{"compound": "As4Ga5P", "space_group": "#115", "method": "r2SCAN+rVV10", "atomic volume [Å^3/atom]": 22.0}
{"compound": "PtRh2Se5", "space_group": "P-1", "system": "no spin", "method": "r2SCAN+rVV10", "atomic volume [Å^3/atom]": 19.6}
{"compound": "Th2HfZr3Se6S6", "space_group": "P-1", "method": "r2SCAN+rVV10", "atomic volume [Å^3/atom]": 23.6}
{"compound": "GeSSe3", "space_group": "#1", "method": "r2SCAN+rVV10", "atomic volume [Å^3/atom]": 26.4}
{"compound": "Ga4Sc", "space_group": "#139", "system": "no spin", "method": "DFT-r2SCAN", "atomic volume [Å^3/atom]": 17.6}
{"compound": "Ti6CuGa", "space_group": "P4/mmm", "method": "DFT-r2SCAN", "atomic volume [Å^3/atom]": 16.0}
{"compound": "MgTi3O4", "space_group": "R-3", "method": "r2SCAN+U", "atomic volume [Å^3/atom]": 10.9}
{"compound": "FeGeTe3", "space_group": "#31", "method": "r2SCAN+rVV10", "atomic volume [Å^3/atom]": 24.3}
{"compound": "Ba2NiO5Pd", "space_group": "#12", "method": "r2SCAN+U", "atomic volume [Å^3/atom]": 14.7}
{"compound": "brezinaite (Cr3S4)", "space_group": "C2/m", "lab value": "volume 15.71 Å³/atom (diffraction)", "method": "DFT-r2SCAN", "atomic volume [Å^3/atom]": 16.8}
{"compound": "GeHf2NiTe5", "space_group": "#164", "method": "r2SCAN+rVV10", "atomic volume [Å^3/atom]": 27.6}
{"compound": "LaInGa2O6", "space_group": "P212121", "method": "DFT-r2SCAN", "atomic volume [Å^3/atom]": 12.0}
{"compound": "B4Mn2W", "space_group": "#71", "method": "DFT-r2SCAN", "atomic volume [Å^3/atom]": 8.5}
{"compound": "O3Ti2", "space_group": "#71", "lab value": "O3Ti2 (R-3c): volume 10.53 Å³/atom (diffraction)", "method": "DFT-r2SCAN", "atomic volume [Å^3/atom]": 10.5}
{"compound": "Mn3RuC", "space_group": "P-4m2", "method": "DFT-r2SCAN", "atomic volume [Å^3/atom]": 11.9}
{"compound": "AlMoTi2", "space_group": "#225", "method": "DFT-r2SCAN", "atomic volume [Å^3/atom]": 15.9}
{"compound": "Co2Ru5", "space_group": "#166", "method": "DFT-r2SCAN", "atomic volume [Å^3/atom]": 12.9}
{"compound": "rutile GeO2", "space_group": "P42/mnm", "lab value": "volume 9.22 Å³/atom (diffraction)", "method": "SCAN", "atomic volume [Å^3/atom]": 9.3}
{"compound": "NiMoO3", "space_group": "R3c", "method": "r2SCAN+U", "atomic volume [Å^3/atom]": 10.8}
{"compound": "Ce3ErEuN5", "space_group": "#11", "method": "DFT-r2SCAN", "atomic volume [Å^3/atom]": 15.9}
{"compound": "InO3Ru", "space_group": "#155", "method": "DFT-r2SCAN", "atomic volume [Å^3/atom]": 11.8}
{"compound": "AlBF2Mg2O4", "space_group": "#62", "method": "DFT-r2SCAN", "atomic volume [Å^3/atom]": 9.0}
{"compound": "H4NdPd3", "space_group": "#223", "method": "r2SCAN+rVV10", "atomic volume [Å^3/atom]": 10.6}
{"compound": "FeScSi", "space_group": "#62", "method": "DFT-r2SCAN", "atomic volume [Å^3/atom]": 15.4}